Simulation summary

Q: What does HSE give for zirconium vanadate (space group Pa-3)?
A: The volume is 17.6 Å³ per atom.

Task: estimate the r2SCAN+rVV10 result for Al2SnGeS6 (space group Fdd2).
Answer: volume 23.4 Å³ per atom

Task: estimate the r²SCAN result for Ba2Cu2O3 (space group C2/m).
Answer: volume 21.1 Å³ per atom

Q: What does r²SCAN give for CsLiMgS2 (space group I-4m2)?
A: The volume is 24.9 Å³ per atom.

Q: What does r2SCAN+rVV10 give for Al4As3P (space group P-43m)?
A: The volume is 22.1 Å³ per atom.

Task: estimate the r²SCAN result for Cu2GaBO4 (space group I-4).
Answer: volume 9.8 Å³ per atom

Q: What does HSE give for vanadia (space group Pmmn)?
A: The volume is 13.8 Å³ per atom.
In the lab, it shows a volume of 12.65 Å³/atom (diffraction).

Task: estimate the r2SCAN+U result for Na3Fe(BO3)2 (space group P21/c).
Answer: volume 10.7 Å³ per atom

Task: estimate the r2SCAN+U result for CuPtF6 (space group P-1).
Answer: volume 12.1 Å³ per atom
Experiment gives CuPtF6 (P-1) a volume of 12.28 Å³/atom (diffraction).

Task: estimate the r2SCAN+rVV10 result for Cu2ZnGeTeS3 (space group Cm).
Answer: volume 20.2 Å³ per atom

Q: What does r²SCAN give for Ti6Bi2P (space group P-62m)?
A: The volume is 18.2 Å³ per atom.

Task: estimate the r2SCAN+rVV10 result for Ca4As2S (space group I-42d).
Answer: volume 24.2 Å³ per atom

Q: What does r²SCAN give for Ba2AgAu2 (space group C2/m)?
A: The volume is 31.1 Å³ per atom.

Q: What does r²SCAN give for Mn3Ga (space group I4/mmm)?
A: The volume is 14.5 Å³ per atom.

Task: estimate the GGA-PBEsol result for V6SnSi (space group Pm-3).
Answer: volume 13.6 Å³ per atom

Task: estimate the r²SCAN result for chalcopyrite magnesium germanium phosphide.
Answer: volume 22.0 Å³ per atom

Task: estimate the DFT-LDA result for ScAuGe (space group P63mc).
Answer: volume 17.7 Å³ per atom
Experiment gives ScAuGe (P63mc) a volume of 18.34 Å³/atom (diffraction).

Task: estimate the r²SCAN result for Hf5Co (space group Cmcm).
Answer: volume 20.0 Å³ per atom

Q: What does r2SCAN+rVV10 give for LaGaSe2 (space group Pm)?
A: The volume is 24.6 Å³ per atom.

Q: What does rev-vdW-DF2 give for Ge2Sb2Se5 (space group P-3m1)?
A: The volume is 25.1 Å³ per atom.

Task: estimate the r2SCAN+U result for NaGdCu2F8 (space group I422).
Answer: volume 12.5 Å³ per atom

Q: What does r²SCAN give for Cu2AlBSe4 (space group I-4)?
A: The volume is 19.2 Å³ per atom.

Task: estimate the r²SCAN result for Pd4B (space group C2/c).
Answer: volume 13.6 Å³ per atom

Q: What does r2SCAN+rVV10 give for RuVTe3 (space group P21/m)?
A: The volume is 25.3 Å³ per atom.